tetragonal YRh3P (I4mm, #107), (100) surface plane, film thickness 5.9 Å / r2SCAN / density of states within about 0.2 eV of the Fermi level 0.567 states/eV per atom
Sn2Se3 (P-3m1), sheet, 1 layer / HSE06+D3(BJ) (remark: doubtful: the k-mesh, or the interpolation on it, may be too coarse) / density of states within about 0.2 eV of the Fermi level 0.252 states/eV per atom
WAs2 (C2/m) / r²SCAN+SOC / density of states within about 0.2 eV of the Fermi level 0.349 states/eV per atom
tetragonal Ru2RhNi2Al5 (P4mm, #99) / HSE06 / density of states within about 0.2 eV of the Fermi level 0.254 states/eV per atom
trigonal TiWN2 (P3m1, #156), (11-20) surface plane, film thickness 6.1 Å / optB88-vdW / density of states within about 0.2 eV of the Fermi level 0.530 states/eV per atom
tetragonal NbRh5In4 (P4/mmm, #123), (101) surface plane, film thickness 11.9 Å / HSE06 / density of states within about 0.2 eV of the Fermi level 0.368 states/eV per atom
CoSe2 (cobalt diselenide), slab cut parallel to the (001) plane, thickness ≈ 10 Å / WC / density of states within about 0.2 eV of the Fermi level 0.765 states/eV per atom
orthorhombic MnAl2Ge (Cmcm, #63) / HSE12 / density of states within about 0.2 eV of the Fermi level 0.251 states/eV per atom / spin polarisation near the Fermi level -22.08 % / largest spin moment on one atom 2.138 μB
Sr3CaZn2, slab cut parallel to the (110) plane, around 8 angstroms thick, outermost calcium swapped out for barium / r2SCAN / density of states within about 0.2 eV of the Fermi level 1.024 states/eV per atom
trigonal Eu2O2S (P-3m1, #164), (11-20) surface plane, film thickness 3.8 Å / r2SCAN (remark: doubtful: the average over energy may be far from the value at the Fermi level itself, and can even change the other way) / density of states within about 0.2 eV of the Fermi level 0.701 states/eV per atom
cubic Mn3Ge (Pm-3m, #221) / PBEsol / density of states within about 0.2 eV of the Fermi level 1.125 states/eV per atom / mean Fermi velocity 1.857 10⁵ m/s / spin polarisation near the Fermi level 63.16 % / largest spin moment on one atom 1.688 μB; vs lab value: Mn3Ge (P63/mmc): ordered moment = 2.5 μB (for Mn, roughly, at 100 K, by neutron diffraction, on a powder)
tetragonal MnNi2Ga3 (P4/mmm, #123), (110) surface plane, film thickness 7.7 Å / PBEsol (remark: doubtful) / density of states within about 0.2 eV of the Fermi level 0.468 states/eV per atom
orthorhombic Ti6AuGa5 (Immm, #71), (001) surface plane, film thickness 17.7 Å / r²SCAN+SOC / density of states within about 0.2 eV of the Fermi level 0.847 states/eV per atom
TaNiAl2, slab cut parallel to the (110) plane, about 8 Å thick, orientation given in the ordered crystal's axes, with gallium in place of the outermost aluminum / r2SCAN / density of states within about 0.2 eV of the Fermi level 0.494 states/eV per atom
cubic MnRuIrGe (F-43m, #216), (110) surface plane, film thickness 4.2 Å / PBEsol / density of states within about 0.2 eV of the Fermi level 1.143 states/eV per atom / largest spin moment on one atom 3.335 μB
GdP (gadolinium phosphide), slab cut parallel to the (001) plane, around 8 angstroms thick, outermost gadolinium swapped out for zirconium / WC / density of states within about 0.2 eV of the Fermi level 0.429 states/eV per atom / spin polarisation near the Fermi level -7.86 % / largest spin moment on one atom 6.935 μB
ZrTi3Nb3, slab cut parallel to the (001) plane, about 15 Å thick, orientation given in the ordered crystal's axes, with hafnium in place of the outermost zirconium / optB88-vdW / density of states within about 0.2 eV of the Fermi level 1.504 states/eV per atom
tetragonal ScZn2Ga2 (I4/mmm, #139), (100) surface plane, film thickness 5.9 Å / WC (remark: doubtful) / density of states within about 0.2 eV of the Fermi level 0.904 states/eV per atom
monoclinic Sc2Co2Si (C2/c, #15) / LDA / density of states within about 0.2 eV of the Fermi level 0.870 states/eV per atom
Mg4GaSn5 (P4/mmm), (101) surface, 9.9 Å film / HSE06 (remark: doubtful) / density of states within about 0.2 eV of the Fermi level 0.382 states/eV per atom
orthorhombic VMo2 (Cmcm, #63), (110) surface plane, film thickness 12.0 Å / PBEsol / density of states within about 0.2 eV of the Fermi level 0.894 states/eV per atom
PdSe (R3m), (11-20) surface, 15.9 Å film / PBEsol / density of states within about 0.2 eV of the Fermi level 0.405 states/eV per atom
orthorhombic ScZr4In (Cmmm, #65), (010) surface plane, film thickness 7.1 Å / HSE06 / density of states within about 0.2 eV of the Fermi level 1.537 states/eV per atom
Mo2C (R-3m), (11-20) surface, 7.4 Å film / r²SCAN+SOC / density of states within about 0.2 eV of the Fermi level 0.766 states/eV per atom
Hf2In5, slab cut parallel to the (100) plane, around 10 angstroms thick, outermost indium swapped out for thallium / r2SCAN / density of states within about 0.2 eV of the Fermi level 0.649 states/eV per atom
Hf2AlC MAX phase, (10-10) surface plane, film thickness 11.2 Å / PBEsol / density of states within about 0.2 eV of the Fermi level 0.524 states/eV per atom
trigonal Sc3RuPt2 (P-3m1, #164), (10-10) surface plane, film thickness 11.8 Å / HSE06 (remark: doubtful) / density of states within about 0.2 eV of the Fermi level 0.386 states/eV per atom
Nb2Si (I4/mcm) / HSE06 / density of states within about 0.2 eV of the Fermi level 0.495 states/eV per atom
rhombohedral SrIr2CuGa4 (R-3m, #166), (11-20) surface plane, film thickness 8.5 Å / HSE06 (remark: doubtful) / density of states within about 0.2 eV of the Fermi level 0.288 states/eV per atom
monoclinic Sr2Ag (C2/m, #12) / BEEF-vdW / density of states within about 0.2 eV of the Fermi level 0.762 states/eV per atom
orthorhombic HfCoSi (Pnma, #62), (001) surface plane, film thickness 3.5 Å / BEEF-vdW / density of states within about 0.2 eV of the Fermi level 0.881 states/eV per atom
Ru (ruthenium), (10-11) surface plane, film thickness 4.1 Å / HSEsol / density of states within about 0.2 eV of the Fermi level 0.858 states/eV per atom